Calculated properties

HSE06 run on ReBr2Cl2 (space group Cmmm) finished: theoretical band gap = 1.2 eV
r2SCAN run on MnScN2 (space group I41/amd) finished: theoretical band gap = 0.0 eV
DD-r²SCANH with spin-orbit coupling run on double perovskite Ba2MgMoO6 finished: theoretical band gap = 4.2 eV [measured: band gap 2.7 eV (powder, diffuse reflectance)]
HSE06 run on Cr2Ge3O10 (space group Cm) finished: theoretical band gap = 1.5 eV
r2SCAN run on bismuth oxyfluoride (BiOF) (space group P42/m) finished: theoretical band gap = 3.4 eV [measured: BiOF (P4/nmm): band gap 3.4 eV]
HSE06 run on NaBiMgIrO6 (space group R3) finished: theoretical band gap = 1.1 eV
r²SCANh run on Mn2BO4 (space group Pnma) finished: theoretical band gap = 2.0 eV
r2SCAN run on Mg3ScN3 (space group Pmma) finished: theoretical band gap = 1.1 eV
r²SCAN+U run on CaNiMoO4(O2) (space group Pc) finished: theoretical band gap = 1.6 eV
HSE06 run on Rb4WS5 (space group P21) finished: theoretical band gap = 1.4 eV
HSE06 run on La4CuMn3P3O4Te (space group P4/nmm) finished: theoretical band gap = 0.8 eV
r2SCAN run on ZrFe2Co2Si2 (space group Pnnm) finished: theoretical band gap = 0.0 eV
HSE06 run on AlOI (space group Pca21) finished: theoretical band gap = 2.8 eV
HSE06 with spin-orbit coupling run on Ba5Pb2Te4 (space group R-3m) finished: theoretical band gap = 0.3 eV
HSE06 run on HgBeSe2 (space group I-42d) finished: theoretical band gap = 1.9 eV
r2SCAN run on Cu2IBr (space group P3m1) finished: theoretical band gap = 1.5 eV
an optimally tuned hybrid run on S6O18 (space group R-3) finished: theoretical band gap = 10.0 eV
HSE06 run on GaAl2V3O12 (space group C2) finished: theoretical band gap = 5.2 eV
r2SCAN run on Ag2MoS4 (space group I-42m) finished: theoretical band gap = 1.0 eV
r²SCAN+rVV10 run on MgC (space group P4/mmm) finished: theoretical band gap = 1.1 eV
HSE06 run on aluminum phosphate (AlPO4) (space group Fddd) finished: theoretical band gap = 7.4 eV [measured: AlPO4 (phase not stated): optical gap 8.1 eV]
HSE06 run on NiCrF6 (space group R-3) finished: theoretical band gap = 2.3 eV
r²SCAN+rVV10 run on Ta2SiO7 (space group P21) finished: theoretical band gap = 3.8 eV
HSE06 run on CaAuSF (space group Cmme) finished: theoretical band gap = 1.5 eV